Simulation summary

At the PBE+D3(BJ) level, cubic Cs₂AgInCl₆ (Fm-3m) (same cell size and shape as Cs₂AgInBr₆) (remark: without LO-TO splitting) shows a top optical phonon of 223 cm⁻¹. According to GFN1-xTB (tight binding), rock-salt TiN (Fm-3m) (-3% biaxial strain in the (001) plane) (remark: without LO-TO splitting) has a top optical phonon of 367 cm⁻¹. According to GFN1-xTB (tight binding), hexagonal ordered Ge₀.₇₅Sn₀.₂₅ (P6₃mc) (remark: without LO-TO splitting) has a top optical phonon of 239 cm⁻¹. At the DFT-PBE level, tetragonal ordered Ga₀.₆Al₀.₄P (I-4m2) (same cell size and shape as Ga₃Al₂As₅) (remark: without LO-TO splitting) shows a top optical phonon of 391 cm⁻¹. At the DFT-PBEsol level, orthorhombic ordered Sn₀.₅Ge₀.₅O₂ (Cmmm) (shear strain of +1.5% between the [010] and [001] directions) (remark: without LO-TO splitting) shows a top optical phonon of 731 cm⁻¹. At the MACE-MPA-0 (machine-learned potential) level, CuPt-ordered InGaP2 (R3m) (+3% biaxial strain in the (0001) plane) (remark: without LO-TO splitting) shows a top optical phonon of 335 cm⁻¹. When unstrained InGaP2 (alloy, F-43m) is measured, the highest zone-centre phonon is 372 cm⁻¹ (infrared transmission). According to DFT-r2SCAN, Ge7Si (Amm2) (+6.75% shear strain between [001] and [100]) (remark: without LO-TO splitting) has a top optical phonon of 404 cm⁻¹. According to SevenNet-l3i5 (machine-learned potential), Th2Ag (I4/mcm) (remark: without LO-TO splitting) has a top optical phonon of 158 cm⁻¹. At the Stillinger-Weber (force field) level, monoclinic ordered HgS₀.₈Se₀.₂ (Cm) (remark: without LO-TO splitting) shows a top optical phonon of 346 cm⁻¹. At the MACE-MPA-0 (machine-learned potential) level, trigonal Sr₃Zr₂HfO₉ (P-3m1) (remark: without LO-TO splitting) shows a top optical phonon of 806 cm⁻¹. According to SevenNet-0 (machine-learned potential), Ruddlesden-Popper Sr₂SnO₄ (I4/mmm) ((100) in-plane biaxial strain of +2.4%, no out-of-plane cell relaxation) (remark: without LO-TO splitting) has a top optical phonon of 636 cm⁻¹. According to CHGNet 0.3.0 (machine-learned potential), Cu3Au-type NiPt₃ (remark: not the ground state; without LO-TO splitting) has a top optical phonon of 162 cm⁻¹. At the SevenNet-l3i5 (machine-learned potential) level, tetragonal ordered GeS₀.₅Se₀.₅ (P4/nmm) (remark: without LO-TO splitting) shows a top optical phonon of 268 cm⁻¹. According to Stillinger-Weber (force field), a sheet of MoS2 (remark: without LO-TO splitting) has a top optical phonon of 506 cm⁻¹. According to MACE-MPA-0 (machine-learned potential), TaMoN2 (P4/mmm) (remark: without LO-TO splitting) has a top optical phonon of 325 cm⁻¹. At the DFT-PBEsol level, PbSnS2 (R-3m) (on the lattice of PbSnSe2) (remark: without LO-TO splitting) shows a top optical phonon of 203 cm⁻¹. According to DFT (LDA), zinc blende Sn₀.₅Ge₀.₅ (at 3 GPa) (remark: without LO-TO splitting) has a top optical phonon of 247 cm⁻¹. At the MACE-MPA-0 (machine-learned potential) level, tetragonal Ti₂AgCu (P4mm) (remark: without LO-TO splitting) shows a top optical phonon of 280 cm⁻¹. At the DFT-PBEsol level, T-YTaO₄ (I4₁/a) (remark: without LO-TO splitting) shows a top optical phonon of 800 cm⁻¹. Experiment gives YTaO4 (M fergusonite (monoclinic)) a highest zone-centre phonon of 825 cm⁻¹ (Raman-active modes only, Raman spectroscopy). At the DFT (LDA) level, trigonal InGaPAs (P3m1) ((0001) biaxial strain, ε = +2.4%) (remark: without LO-TO splitting) shows a top optical phonon of 320 cm⁻¹. At the DFT-r2SCAN level, cubic IrCoAl₂ (Fm-3m) (remark: without LO-TO splitting) shows a top optical phonon of 362 cm⁻¹. At the DFT-PBE level, tetragonal CuGa (P4/mmm) (remark: without LO-TO splitting) shows a top optical phonon of 173 cm⁻¹. At the PET-MAD-S 1.6 (machine-learned potential) level, α-Ta₂C ((0001) in-plane biaxial strain of +2.4%, no out-of-plane cell relaxation) (remark: without LO-TO splitting) shows a top optical phonon of 605 cm⁻¹. According to PET-OMAD-S (machine-learned potential), cubic CaMoO₃ (at 3 GPa) (remark: without LO-TO splitting) has a top optical phonon of 711 cm⁻¹. According to SevenNet-l3i5+D3(BJ) (machine-learned potential), Sc5InN6 (P2/m) (remark: without LO-TO splitting) has a top optical phonon of 659 cm⁻¹. At the DFT-PBE level, hexagonal TiSiO₄ (P-6m2) (ε_[11-20] = +0.5%, uniaxial) (remark: without LO-TO splitting) shows a top optical phonon of 1165 cm⁻¹. At the PBEsol+D3(BJ)-ATM level, tetragonal KLaHf₂O₆ (P4/mmm) (at 6 GPa) (remark: without LO-TO splitting) shows a top optical phonon of 829 cm⁻¹. According to DFT (LDA), rock salt CdS (remark: without LO-TO splitting) has a top optical phonon of 161 cm⁻¹. Measurements on CdS (F-43m) find a highest zone-centre phonon of 246 cm⁻¹ (film, 4.1 nm, 100 K, in situ resonant Raman). According to DFT (LDA), trigonal ordered In₀.₅Ga₀.₅N (P3m1) (remark: without LO-TO splitting) has a top optical phonon of 668 cm⁻¹. At the SevenNet-0 (machine-learned potential) level, orthorhombic In₂AlAsSb₂ (Imm2) ((001) biaxial strain, ε = -4.5%) (remark: without LO-TO splitting) shows a top optical phonon of 310 cm⁻¹. At the DFT-PBEsol level, hexagonal Zn₃PbTe₄ (P6₃mc) (remark: without LO-TO splitting) shows a top optical phonon of 178 cm⁻¹. According to DFT-PBEsol, sulvanite Cu₃NbS₄ (P-43m) (ε_[001] = +1%, uniaxial) (remark: without LO-TO splitting) has a top optical phonon of 431 cm⁻¹. Experiment gives unstrained Cu3NbS4 (P-43m) a highest zone-centre phonon of 440 cm⁻¹ (infrared reflectivity).